First-principles data

Calculations on Hf₂CoNi₂Si₄ (Imm2, orthorhombic) with PBE yield a first-shell Co bond distance (max.) of 2.612 angstrom.

Calculations on 19H-SiC (P3m1, trigonal) (+1% (101̄0) biaxial strain) with GFN1-xTB (tight binding) yield a me* of 0.62 m_0. Experiment gives unstrained SiC (phase not stated) an electron mass of 0.6 m_e (mean value).

Calculations on Y₄AsO₄Cl (P2/m, monoclinic) (+1% [010] uniaxial strain, lateral dimensions fixed) with r2SCAN yield a me* of 0.72 m_0.

With r2SCAN, we obtain for Mo₃VS₂Te₆ (Pmm2, orthorhombic) (remark: doubtful) a density of states N(E) averaged over approximately EF ± 0.4 eV of 0.298 states/eV per atom.

With revTPSS, we obtain for inverse perovskite Ba₃PbO a cell volume per atom of 32.7 Å3/atom. Experimentally, it has a volume of 32.54 Å³/atom (diffraction).

With LDA, we obtain for Ti₂Sn₃S₅Se₅ (P3m1, trigonal) a cell volume per atom of 21.8 Å3/atom.

With LDA (VWN), we obtain for Fe₄Co₃Ni (I4/mmm, tetragonal) a net spin moment of 2.10 μ_B/atom.

With PBE, we obtain for 8H-ZnS ((0001) in-plane biaxial strain of +1.6%, no out-of-plane cell relaxation) a calculated band gap Eg of 1.87 eV. Experiment gives unstrained ZnS (8H, P63mc) a band gap of 3.83 eV.

With r2SCAN, we obtain for VNbSiN (R3m) (at 1.5 GPa) a cell volume per atom of 12.4 Å3/atom.

Calculations on Sr₂SeSO₂ (Cc, monoclinic) (+3% (001) biaxial strain) with GLLB-SC yield a me* of 0.74 m_0.

Calculations on RbNi₂F₆ (C2/c, monoclinic) with PBE+U yield a net spin moment of 0.00 μ_B/atom.

With r2SCAN, we obtain for TaN (P63/mmc) (-1.5% biaxial strain in the (11-20) plane) a perpendicular strain ε⊥ along the (112̄0) normal of 0.993 %.

With LDA, we obtain for CoAg₂Al (P3m1, trigonal) (at 5 gigapascals) a density of states N(E) averaged over approximately EF ± 0.2 eV of 0.627 states/eV per atom and a Fermi velocity averaged over the Fermi surface of 3.950 10⁵ m/s.

With PBE, we obtain for MnFe₄Pd₂Ni₃ (P4mm, tetragonal) (under uniaxial strain of +2.25% in the [100] direction) a lattice constant c of 17.68 angstrom, a D_calc of 8.736 g/cm³, an average nearest-neighbor distance ⟨dNN⟩ of 2.560 angstrom, a distance from iron to the closest atom in its first coordination shell of 2.509 angstrom, a first-shell Fe bond distance (max.) of 2.706 angstrom and a mean transverse strain ε_trans of -0.645 %.

With PBE, we obtain for L12 Fe3Pt (Pm-3m) (at 3 GPa) a density of states N(E) averaged over approximately EF ± 0.2 eV of 1.075 states/eV per atom, a spin polarization near EF of -58.52 % and a largest on-site spin moment of 2.673 μB. As measured, Fe3Pt (Pm-3m) at ambient pressure has an ordered moment of 2.7 μB (for Fe).

With optB88-vdW, we obtain for CaB2SnO6 (R-3) (at 3 GPa) a me* of 0.74 m_0.

Calculations on an isolated sheet of GaSe with WC yield a calculated Eg (direct) of 1.834 eV.

Calculations on ordered Bi₂S₁.₅Te₁.₅ (C2/m, monoclinic) with PBE0 yield a calculated Eg (direct) of 0.977 eV. When Bi2S1.5Te1.5 (alloy, R-3m) is measured, the band gap is 0.2 eV (ARPES at 10-80 K).

Calculations on IrCo3 (R-3m) with PBE yield a calculated band gap Eg of 0.00 eV.

Calculations on SrSnO₃ (Cmcm, orthorhombic) with PBE (remark: doubtful: it includes the strain energy of another functional's geometry) yield a total-energy difference E − E_Pm3̄m of 12.24 meV/atom.

Calculations on Be12Pt (I4/mmm) with PBE yield a cell volume per atom of 8.4 Å3/atom.

Calculations on Ba2ZrTiO6 (Pmm2) with vdW-DF-cx (remark: doubtful) yield a harmonic mean of the directional hole effective masses of 1.270 m_0.

Calculations on ordered Si₀.₅Ge₀.₅ (Imm2, orthorhombic) (+1.6% [100] uniaxial strain, lateral dimensions fixed) with PBEsol yield an average nearest-neighbor distance ⟨dNN⟩ of 2.401 angstrom, a distance from germanium to the closest atom in its first coordination shell of 2.401 angstrom and a first-shell Ge bond distance (max.) of 2.455 angstrom.

Calculations on TiTaAl6 (Cmmm) (-1.5% biaxial strain in the (001) plane) with LDA yield a first-shell Ta bond distance (max.) of 2.817 angstrom and a perpendicular strain ε⊥ along the (001) normal of 0.395 %.